Computed values

Crystal  Space group  System  Functional  Result  measured
U2CoC2H  Immm  -  r²SCAN  electrons per atom (filled shells, U 6d) 2.7; electrons per atom (filled shells, U 5f) 2.7; band centre from the Fermi level (filled shells, U 5f) -0.95 eV; electrons per atom (filled shells, Co 3d) 7.7; band centre from the Fermi level (filled shells, Co 3d) -2.40 eV; electrons per atom (filled shells, C 2p) 3.0  -
rhombohedral Li2SeO4  R-3  -  r²SCAN  volume 12.5 Å³/atom  volume = 12.41 Å³/atom (diffraction)
tetragonal KIF4  I4/mcm  -  r2SCAN shifted to the HSE06 gap  refractive index at 589 nm (across c) 1.58; refractive index at 589 nm (along c) 1.71  -
hexagonal Sm3MnGaS7  P63  -  r²SCAN  elastic constant (C11) 112 GPa; elastic constant (C12) 35.3 GPa; elastic constant (C13) 47.3 GPa; elastic constant (C33) 84.5 GPa; elastic constant (C44) 41.0 GPa  -
ScCo5P3  Pnma  -  r²SCAN  shear modulus 121 GPa; Young's modulus 305 GPa; Poisson ratio 0.26; density 6.95 g/cm³; hydrostatic bulk modulus 214 GPa; universal anisotropy index 0.04  -
monoclinic Ta2RhIrGe2  Pm  -  r²SCAN  hole mass (along b) 0.82 m_e; hole mass (at 13° from a) 0.83 m_e; hole mass (at 13° from the normal to the ab plane) 0.86 m_e  -
monoclinic Sr2Pd6ZnAs  C2/m  -  r²SCAN  plasma frequency 2.62 eV; rms Fermi velocity 4.14 ×10⁵ m/s; resistivity times mean free path 32.9 ×10⁻¹⁶ Ω m²; lowest plasma frequency 1.72 eV; highest plasma frequency 2.98 eV; resistivity times mean free path along best axis 25.4 ×10⁻¹⁶ Ω m²  -
FrAuBr4  P21/c  -  r2SCAN+rVV10  volume 36.5 Å³/atom  -
rhombohedral FeIn2AlO6  R3  -  r2SCAN+U  nearest neighbours (Al–O) 1.89 Å; nearest neighbours (Fe–O) 1.97 Å; nearest neighbours (In–O) 2.11 Å  -
tetragonal Rb3IrO4  I4/mmm  193Ir Mössbauer effect  r²SCAN  isomer shift against Ir metal (Ir) 2.80 mm/s  -
tetragonal SrCa2GaN  P4/mmm  -  r2SCAN+rVV10  volume 24.4 Å³/atom  -
orthorhombic Sr3In9Al2  Immm  -  r²SCAN  resistivity times mean free path along worst axis 20.8 ×10⁻¹⁶ Ω m²  -
Y6Pd5Zn  Cmmm  -  r²SCAN  formation energy -0.80 eV/atom  -
hexagonal ScCo6As4  P-6m2  -  r²SCAN  nearest neighbours (Co–As) 2.27 Å; nearest neighbours (Sc–As) 2.81 Å  -
Na3LiTl4Br8  R-3m  -  r2SCAN + spin-orbit coupling  valence spin splitting 0.00 meV; valence spin splitting coefficient α 0.00 eV Å; conduction spin splitting 0.00 meV; conduction spin splitting coefficient α 0.00 eV Å  -
tetragonal MgNiCu2  P4/mmm  -  r²SCAN  mean Bader charge (Mg) 1.58 e; mean Bader charge (Ni) -0.61 e; mean Bader charge (Cu) -0.49 e  -